Simulation summary

Experiment gives Sb2Te3 (R-3m) a density of 6.488 g/cm³. At the r²SCAN+D4 level, antimony tritelluride (Sb2Te3) (P21/m, monoclinic) shows a ρ_calc of 6.61 g/cm³, a signed distance to the hull of all other phases (positive above) of 122 meV per atom and a density of states at the Fermi level of 0.42 per eV per atom.
According to GGA-PBE, PrRe4B4 (praseodymium rhenium boride) (P42/n, tetragonal) has a V/N of 13 Å³/atom.
Experimentally, NbF5 (MoF5 type, C2/m) has a formation enthalpy of -1814 kJ/mol. According to r²SCAN, niobium(V) fluoride (NbF5) (C2/m, monoclinic) has a formation energy from the elements of -3.3 eV/atom.
According to GGA-PBE, CeB2S (P4/mmm, tetragonal) has a formation energy from the elements of -1.0 eV/atom.
At the r²SCAN level, RbLuS2O8 (P-3m1, trigonal) shows a V/N of 17 Å³/atom.
According to r²SCAN, Eu3Au2Zn2As4 (europium gold zinc arsenide) (P-3m1, trigonal) has a modulus of elasticity in shear of 35 GPa and a Young modulus of 90 GPa.
At the r²SCAN+rVV10 level, Mg2Eu3P2Br4 (P-3m1, trigonal) (remark: the magnetic order is undecided) shows a max. atomic moment of 6.88 Bohr magnetons, a saturation magnetization of 0.77 T and an energy gain of the FM state over the most stable alternative spin configuration of 0.0 meV per magnetic atom.
At the r²SCAN+U level, LiVF3 (lithium vanadium fluoride) (P6322, hexagonal) shows a V/N of 10 Å³/atom.
At the r²SCAN+rVV10 level, Ca3Y4Te9 (calcium yttrium telluride) (R-3m, rhombohedral) shows a magnetization M of 0.0 μ_B/atom.
At the GGA-PBE level, Au3Ba2P2I (R-3m, rhombohedral) shows a V/N of 29 Å³/atom.
According to r²SCAN+U, PmNiO3 (promethium nickel oxide) (Imma, orthorhombic) has a V/N of 11 Å³/atom.
As measured, Y2S3 (P21/m) has a volume of 23.57 Å³/atom (293 K, diffraction). According to r²SCAN, yttrium sesquisulfide (Y2S3) (Pnma, orthorhombic) has a V/N of 22 Å³/atom.
Measurements on KFeO2 (Pbca) find a formation enthalpy of -691 kJ/mol, or -1.79 eV/atom (298 K, thermochemical tables). At the r²SCAN+U level, potassium monoferrite (KFeO2) (P212121, orthorhombic) shows a formation energy from the elements of -1.8 eV/atom.
At the r²SCAN+U+rVV10 level, Co2OCl2 (Fddd, orthorhombic) shows a V/N of 16 Å³/atom.
At the r²SCAN level, La2VReO6 (lanthanum vanadium rhenium oxide) (P21/c, monoclinic) shows a magnetization M of 0.0 μ_B/atom.
According to GGA-PBE, W2Ti3SiC4 (P63/mmc, hexagonal) (spin polarisation off) has a V/N of 11 Å³/atom.